DFT results

CoNiCu (space group P4/nmm) by EAM (force field) -> shear modulus (VRH average) 67.22 GPa, E_Hill 175.0 GPa, single-crystal elastic constant C11 265.2 GPa, single-crystal elastic constant C12 59.30 GPa, single-crystal elastic constant C13 122.0 GPa, single-crystal elastic constant C33 187.8 GPa
InC12, 2D sheet by DFT (r2SCAN) -> enthalpy of formation 0.00 eV per atom
BeZnSn2As4 (space group I-4) by DFT (PBEsol) -> mean atomic volume 23.4 Å3/atom
Y3VCo8 (space group R3m) by mBEEF (remark: doubtful: it includes the strain energy of another functional's geometry) -> enthalpy of formation -0.09 eV per atom
CuInSTe (space group R3m) by DFT (PBEsol) (remark: doubtful) -> mean carrier speed at the Fermi energy 3.774 10⁵ m/s
Ba3Lu2Se6 (space group I4/mmm) by DD-PBE0 -> calculated energy gap 2.13 eV
TiSi2O6 (space group C2), +3.6% uniaxial strain along [010], other dimensions held by hybrid DFT (HSE06) -> calculated energy gap 6.03 eV
Dy3Li3Si2Ge (space group P-62m) by DFT (PBEsol) -> magnetic moment per atom 1.63 μB per atom
Sc2GaF9 (space group P-3m1), -1.2% strain applied along the [0001] axis by HSE06+BSE -> lowest direct exciton binding energy 2.670 eV, lowest bright exciton energy 6.507 eV, index of refraction n at a wavelength of 589 nm accounting for electron-hole attraction 1.510
magnesium hexafluorozirconate (space group P4/mmm), +2.4% (001) biaxial strain by DFT (LDA) -> mean atomic volume 16.8 Å3/atom
PuCo3C (space group Pm-3m) by PET-OMat-S (machine-learned potential) -> enthalpy of formation 0.14 eV per atom
C8H18As2O4 (space group C2/m) by r²SCAN+D3(BJ) -> average electron effective mass 4.13 mₑ
Ba2ZrS2Te2 (space group I4/mmm), -3% strain applied along the [001] axis by hybrid DFT (HSE06) -> mean transverse strain ε_trans 0.424 %
rocksalt mercury(II) oxide (space group Fm-3m) by DFT (PBEsol) -> mean atomic volume 14.2 Å3/atom; vs experiment: HgO (Imm2): volume = 16.13 Å³/atom (diffraction)
FeCo3 (space group P4/mmm) by DFT (PBEsol) -> magnetic moment per atom 1.95 μB per atom
CrAs (space group I41md) by PBEsol+DMFT -> maximum long-time d-shell magnetic moment in the paramagnetic phase 2.941 μ_B, largest instantaneous d-shell magnetic moment 3.324 μ_B
LaIrBiO6 (space group P-31c) by DFT (PBEsol) -> mean atomic volume 14.6 Å3/atom
Zr3TiTa2Ge4 (space group Amm2) by DFT (r2SCAN) -> mean atomic volume 17.8 Å3/atom
LaMn2Sn2 (space group I4/mmm) by PBEsol+DMFT (remark: not the ground state) -> maximum long-time d-shell magnetic moment in the paramagnetic phase 3.459 μ_B, largest instantaneous d-shell magnetic moment 3.615 μ_B
Mo3Zn (space group Pm-3n) by DFT (PBEsol) -> bulk elastic modulus 245 GPa
Mg4Au3Ga (space group R-3m) by DFT (r2SCAN) -> lattice parameter a 4.633 Å, c 22.75 Å, crystal density 8.931 g/cm^3, mean distance to the closest neighbouring atom 2.804 Å
FeRhIr4 (space group Amm2) by SCAN -> near-Fermi-level density of states (DOS, window half-width ≈ 0.2 eV) 1.016 states/eV per atom, spin polarization near the Fermi level 13.67 %, maximum spin magnetic moment on a single atom 3.151 μ_B
Ti2MnRh2AuGa2 (space group P-4m2) by PET-OMat-S (machine-learned potential) -> enthalpy of formation -0.58 eV per atom
Ge7S5Se2 (space group C2/m) by DFT (r2SCAN) -> enthalpy of formation -0.14 eV per atom
LiYBr4 (space group P2/m), -1% strain applied along the [010] axis by rev-vdW-DF2 -> mean atomic volume 29.2 Å3/atom
BaFeRhO6 (space group P312) by DFT (PBEsol) (remark: doubtful) -> min. optical phonon freq. at Γ (imag. as negative) 91.15 cm⁻¹
AcLaTl2Te3Se (space group C2/m), Cm-type order, 42% pairs of dissimilar atoms by PET-OMat-S (machine-learned potential) -> enthalpy of formation -1.23 eV per atom
Ni3Co3Ga2 (space group Pmmm) by MACE-MPA-0 (machine-learned potential) -> enthalpy of formation -0.15 eV per atom
Ni2GeSi (space group P4/nmm), -1.5% biaxial strain in the (001) plane by TASK -> calculated energy gap 0.00 eV
ordered CdSe0.5Te0.5, 2D sheet by DFT (PBEsol) -> absorptance of the freestanding film at 589 nm 5.671 %, absorptance of the freestanding film at 193 nm 10.36 %
C10H16N4O4 (space group P2_1/c), 3 GPa by HSE06+D3(BJ) -> min. optical phonon freq. at Γ (imag. as negative) 22.41 cm⁻¹
Ru2O2BrCl3 (space group C2) by rev-vdW-DF2 -> enthalpy of formation -0.89 eV per atom